DFT results

Task: estimate the PBEsol result for beta-PtAl.
Answer: formation energy -0.94 eV/atom
When PtAl (P213) is measured, the formation enthalpy is -47.95 kcal/mol (298 K).

Task: estimate the r²SCAN result for ordered Hf0.5Zr0.5O2 (space group R-3m) (at the lattice parameters of HfTiO4).
Answer: calculated smallest direct gap 4.456 eV

Q: What does r²SCAN give for CrB-type MoB (external pressure of 10 GPa)?
A: The density of states within about 0.2 eV of the Fermi level is 0.401 states/eV per atom, the mean Fermi velocity is 6.318 10⁵ m/s and the melting point is 2950 K.
In the lab, MoB (Cmcm) at ambient pressure shows a melting point of 2873 K (polycrystal, Pirani technique under helium).

Task: estimate the LDA result for Pd3Bi2Se2 (space group C2/m).
Answer: volume 21.1 Å³/atom

Q: What does PBE give for ordered In0.5Ga0.5Te (space group I222) ((100) plane strained biaxially by -1%)?
A: The lattice constant a is 7.014 Å, the lattice constant b is 8.288 Å, the lattice constant c is 8.374 Å, the density is 6.000 g/cm³, the mean distance to the nearest neighbour is 2.903 Å and the shortest distance from In to its first shell of neighbours is 2.842 Å.

Q: What does PET-OMat-S+D3(BJ) (machine-learned potential) give for AlB3N3P (space group Pmm2)?
A: The volume is 11.6 Å³/atom.

Task: estimate the r²SCAN result for Be3ZnO4 (space group Amm2) (+0.75% [010] uniaxial strain).
Answer: calculated smallest direct gap 4.088 eV

Task: estimate the PBEsol result for Fe5Ni3 (space group C222) (-1% biaxial strain in the (001) plane).
Answer: volume 10.8 Å³/atom

Q: What does HSE06@PBE give for a sheet of ordered Hf0.5Zr0.5S2?
A: The electron affinity is 4.86 eV.

Q: What does PET-OMAD-S (machine-learned potential) give for Sc3Y2GaN6 (space group R3) (remark: without LO-TO splitting)?
A: The highest zone-center phonon frequency is 643 cm-1.

Q: What does PBEsol give for In2AlP2As (space group P3m1)?
A: The mean electron effective mass is 0.05 m_e.

Q: What does PBE give for NbMoCN (space group P3m1) (-2.4% biaxial strain in the (0001) plane)?
A: The volume is 10.4 Å³/atom.

Q: What does PBEsol give for rutile VO2?
A: The volume is 9.6 Å³/atom.
In experiments on it, the volume is 9.77 Å³/atom (diffraction).

Q: What does GFN1-xTB (tight binding) give for MoSi3C4 (space group Cm) (remark: doubtful: the average over energy may be far from the value at the Fermi level itself, and can even change the other way)?
A: The density of states within about 0.4 eV of the Fermi level is 0.207 states/eV per atom.

Task: estimate the PBE result for Ti2InCN2 (space group Cm) (+2% uniaxial strain along [100], other dimensions held).
Answer: energy relative to the unstrained cell 2.528 meV/atom and uniaxial stress, positive in tension 3.661 GPa

Task: estimate the revTPSS result for ordered Al0.5Ga0.5As (space group Cm) (remark: doubtful: it includes the strain energy of another functional's geometry).
Answer: energy relative to the Cm order -0.428 meV/atom